La2CuN3 (space group No. 71), (100)-plane biaxial strain: +1.2% by MACE-MPA-0 (machine-learned potential) => average volume per atom 15 A^3/atom
Tl2Cu2HfSe4 (space group C2/m) by SevenNet-0 (machine-learned potential) => average volume per atom 24 A^3/atom
calcium thiogallate (CaGa2S4) (space group No. 87) by GGA-PBEsol => average volume per atom 23 A^3/atom [expt.: CaGa2S4 (P21/c): volume = 22.55 Å³/atom (270 K, diffraction)]
LaPdIn4Ga2 (space group No. 123) by r2SCAN meta-GGA => average volume per atom 23 A^3/atom
GaBPAs (space group R3m) by r2SCAN+D3(BJ) => average volume per atom 17 A^3/atom
ordered Sr0.5Ca0.5S0.5Se0.5 (space group No. 160) by MACE-MPA-0 (machine-learned potential) => average volume per atom 27 A^3/atom
zinc cyanamide (ZnCN2) (space group No. 122) by GGA-PBEsol => average volume per atom 13 A^3/atom [expt.: volume = 13.16 Å³/atom (293 K, diffraction)]
MoRu4Ge3 (space group No. 139) by r2SCAN meta-GGA => average volume per atom 14 A^3/atom